First-principles data

* NaLi2AcP2 [P-3m1]: r²SCAN calculated E_g^dir 1.565 eV
* Mg2Sc2MoWO8 [C2/m], +1.5% uniaxial strain along [010]: LC-ωPBE (remark: not the ground state) calculated E_g^dir 7.722 eV, maximum atom-resolved spin moment 1.897 Bohr magnetons, E_strained − E_unstrained 1.827 meV atom⁻¹, applied uniaxial stress (σ > 0 for tension) 3.245 GPa
* BaV2O6 (barium metavanadate) [C2/m]: HSE06 calculated E_g^dir 4.443 eV
* Cd3MgS2Te2 [P3m1], under 6 GPa pressure: r2SCAN0 calculated E_g^dir 1.962 eV
* In2Ga2PAs3 [R3m], biaxially strained by +2% in the (10-10) plane: HSE06 calculated E_g^dir 0.293 eV
* CdSiAsP [I2_12_12_1]: DD-r2SCANH calculated E_g^dir 1.940 eV
* NaTaN2 [R-3m], under 7.5 GPa pressure: LDA calculated E_g^dir 1.854 eV
* ordered ZnS0.125Se0.875 [P3m1]: CAM-B3LYP calculated E_g^dir 5.038 eV
* luzonite Cu3AsS4: HISS (remark: doubtful) calculated E_g^dir 1.322 eV [expt.: band gap = 1.2 eV]
* CsNaH2I4 [I422]: SOGGA11-X calculated E_g^dir 5.438 eV
* MgCd2WO6 [R3], under 5 GPa pressure: HSE06 calculated E_g^dir 4.196 eV
* Al6SbAs5 [Cm], keeping the Ga6SbAs5 lattice: HSE06 calculated E_g^dir 0.775 eV